r2SCAN gives ZnAlPO (Pca21, No. 29) (remark: without LO-TO splitting) a highest zone-center phonon of 642 cm-1.
MACE-MPA-0 (machine-learned potential) predicts that Cu2CdSnSTe3 (Cm, No. 8) (pressure: 2 GPa) (remark: without LO-TO splitting) has a highest zone-center phonon of 285 cm-1.
SevenNet-l3i5 (machine-learned potential) gives AgPdAl2 (Fm-3m, No. 225) (remark: without LO-TO splitting) a highest zone-center phonon of 280 cm-1.
PBEsol gives SrPb3O4 (I4mm, No. 107) (remark: doubtful: it relaxed to a cell whose proportions differ from the given one's by over 8%; without LO-TO splitting) a highest zone-center phonon of 464 cm-1.
HSEsol gives YAu2Ge2 (I4/mmm, No. 139) (remark: without LO-TO splitting) a highest zone-center phonon of 300 cm-1.
PBEsol gives AgAuI2 (P63/mmc) (remark: without LO-TO splitting) a highest zone-center phonon of 212 cm-1.
PBEsol gives Al5N4Sb (R3m, No. 160) (remark: without LO-TO splitting) a highest zone-center phonon of 807 cm-1.
r2SCAN gives Zn4SeTe3 (Pmm2, No. 25) (remark: without LO-TO splitting) a highest zone-center phonon of 204 cm-1.
rVV10 gives BaSrSn4As4 (P2/m, No. 10) (remark: without LO-TO splitting) a highest zone-center phonon of 183 cm-1.
PBEsol predicts that Li2CaSi (F-43m, No. 216) (remark: without LO-TO splitting) has a highest zone-center phonon of 324 cm-1.
PBEsol gives Nb4Mo3Pt (Pmmm, No. 47) (remark: without LO-TO splitting) a highest zone-center phonon of 257 cm-1.
vdW-DF3-opt2 gives TiNbVW (F-43m, No. 216) (-1.5% biaxial strain parallel to (001)) (remark: without LO-TO splitting) a highest zone-center phonon of 247 cm-1.
optB88-vdW gives LiTaTe2 (P63/mmc) (remark: without LO-TO splitting) a highest zone-center phonon of 336 cm-1.
MACE-MPA-0 (machine-learned potential) gives AgTeO3 (P21/m) (remark: without LO-TO splitting) a highest zone-center phonon of 716 cm-1.
PBEsol gives WC-type molybdenum mononitride (P-6m2, No. 187) (+0.75% [1-100]/[11-20] shear strain) (remark: without LO-TO splitting) a highest zone-center phonon of 514 cm-1.
r2SCAN gives tialite (aluminum titanate) (uniaxial ε_[001] = +2%, ε⊥ = 0) (remark: without LO-TO splitting) a highest zone-center phonon of 880 cm-1.
PBEsol predicts that MgBeC4 (Cmmm, No. 65) (remark: without LO-TO splitting) has a highest zone-center phonon of 1956 cm-1.
PBEsol gives CdGa2Se2Te2 (C2, No. 5) (keeping the MgGa2Se2Te2 lattice) (remark: without LO-TO splitting) a highest zone-center phonon of 235 cm-1.
r2SCAN gives AlInGa2S4Se2 (P1) (remark: without LO-TO splitting) a highest zone-center phonon of 430 cm-1.
HSE06 gives CsRbPdF4 (Pmmm, No. 47) (remark: without LO-TO splitting) a highest zone-center phonon of 515 cm-1.
HSE06 predicts that CaAg3Ga2 (Cmmm, No. 65) (+2% biaxial strain parallel to (001)) (remark: without LO-TO splitting) has a highest zone-center phonon of 196 cm-1.
PET-OMat-S (machine-learned potential) gives In2GaN2As (P3m1, No. 156) (remark: without LO-TO splitting) a highest zone-center phonon of 558 cm-1.
PET-OMAD-S (machine-learned potential) gives B5N3P2 (Imm2, No. 44) (remark: without LO-TO splitting) a highest zone-center phonon of 1040 cm-1.
HSE06 gives Zr2Fe2Al (Immm, No. 71) (uniaxial strain ε = -3% along [100]) (remark: without LO-TO splitting) a highest zone-center phonon of 344 cm-1.
HSE06 gives anti-ReO3 copper(I) nitride (uniaxial strain ε = -1.5% along [111]) (remark: without LO-TO splitting) a highest zone-center phonon of 667 cm-1. In experiments on Cu3N (cubic anti-ReO3, Pm-3m), the highest zone-centre phonon is 629.1 cm⁻¹ (film, FTIR reflectivity and transmissivity).
PBEsol gives Sr4ZnIn (P4/mmm, No. 123) (uniaxial strain ε = -1.2% along [001]) (remark: without LO-TO splitting) a highest zone-center phonon of 115 cm-1.
PET-OMat-S (machine-learned potential) gives magnesium boron nitride (P4/mmm, No. 123) (+3% biaxial strain parallel to (001)) (remark: without LO-TO splitting) a highest zone-center phonon of 1706 cm-1.
HISS+SOC gives Zn3Ga2 (P-3m1, No. 164) (remark: without LO-TO splitting) a highest zone-center phonon of 181 cm-1.
r2SCAN predicts that Ba2GaAl (R3m, No. 160) (+1.5% biaxial strain parallel to (0001)) (remark: without LO-TO splitting) has a highest zone-center phonon of 282 cm-1.
LDA predicts that Cd2HgSTe2 (Imm2, No. 44) (remark: without LO-TO splitting) has a highest zone-center phonon of 244 cm-1.
MACE-MPA-0 (machine-learned potential) gives Sr2PdPtAs2 (Pc, No. 7) (remark: without LO-TO splitting) a highest zone-center phonon of 186 cm-1.
PBEsol gives Ga2AlPAs2 (P3m1, No. 156) (remark: without LO-TO splitting) a highest zone-center phonon of 412 cm-1.